With DFT-PBEsol, we obtain for Ti2Pt2GaSb (I-42d) a V/N of 18.5 Å³/atom. Calculations on LiAgPb<sub>2</sub>Te<sub>2</sub>F<sub>2</sub> (P-4m2) with DFT-HSE06 yield a density ρ of 7.610 g/cm^3, a mean NN distance of 2.710 Å, an average distance between Ag and its 8 nearest neighbours of 2.934 Å and an average distance between Li and its 8 nearest neighbours of 2.934 Å. With OFR2, we obtain for nine-layer rhombohedral BaRuO<sub>3</sub> (remark: doubtful: the average over energy may be far from the value at the Fermi level itself, and can even change the other way) a density of states within about 0.4 eV of the Fermi energy of 0.608 states/eV per atom. With DFT-r2SCAN, we obtain for Ti<sub>2</sub>TaFe (1 1 0) (P4/mmm) (12.6 Å thick film) a density of states within about 0.2 eV of the Fermi energy of 0.737 states/eV per atom. With DFT-PBEsol, we obtain for Mn<sub>4</sub>Co<sub>5</sub>Pd (P4/mmm) a V/N of 11.3 Å³/atom. With DFT-r2SCAN, we obtain for a neutral cesium vacancy in CsH (P6<sub>3</sub>/mmc) (periodic cell with 36 atoms) an average outward relaxation of the first-neighbor shell around the defect of 0.295 Å and a max. displacement of host atoms of 0.315 Å. Calculations on FeCoNi<sub>8</sub> (P4/m) with AM05 (remark: doubtful: it includes the strain energy of another functional's geometry) yield a formation energy of -0.02 eV/atom. With DFT-HSE06, we obtain for OsSi<sub>2</sub> (0 0 1) (Cmce) (10.3 Å thick film) a workfunction of 4.89 eV. With r2SCAN+rVV10, we obtain for a two-dimensional crystal of Sc<sub>2</sub>CF<sub>2</sub> (P-3m1) (layer count 4) a conduction band minimum below the vacuum level of 3.87 eV. Calculations on Co<sub>2</sub>ZrGe<sub>2</sub> (I4/mmm) with DFT-HSE06 yield a calculated E<sub>gap</sub> of 0.00 eV. With BEEF-vdW, we obtain for an aluminum substitutional on zinc in Li<sub>2</sub>ZnSi (P-3m1) (1 out of 18) a density of states within about 0.4 eV of the Fermi energy of 0.079 states/eV per atom. With DFT-r2SCAN, we obtain for Cs substituting for Rb in RbF2 (I4/mmm) (1 in 8) a substitutional energy of -0.23 eV. With r2SCAN+rVV10, we obtain for a tantalum substitutional on tin in Ti<sub>3</sub>Sn (Pm-3m) (1 out of 8) a substitutional energy of 1.35 eV. With r2SCAN+D3(BJ), we obtain for a neutral platinum vacancy (site 1 of 2) in CaPtP (Pmc2<sub>1</sub>) (24-site supercell, all Δμ = 0 relative to the elemental phases) a defect formation enthalpy ΔH<sub>f</sub> of 2.60 eV. Calculations on a neutral Ta vacancy (next to 1 Ni and 3 Ru) in Ta2RuNiSi2 (R3m) (24-atom cell, from the pure elements) with DFT-r2SCAN yield a defect formation enthalpy ΔH<sub>f</sub> of 3.01 eV. Calculations on K2NiF4-type Sr<sub>2</sub>TiO<sub>4</sub> (1 0 0) (5.8 Å thick film) with DFT-r2SCAN yield a calculated E<sub>gap</sub> of 2.28 eV. In experiments on bulk Sr2TiO4 (I4/mmm), the band gap is 3.52 eV (powder, 295 K, diffuse reflectance).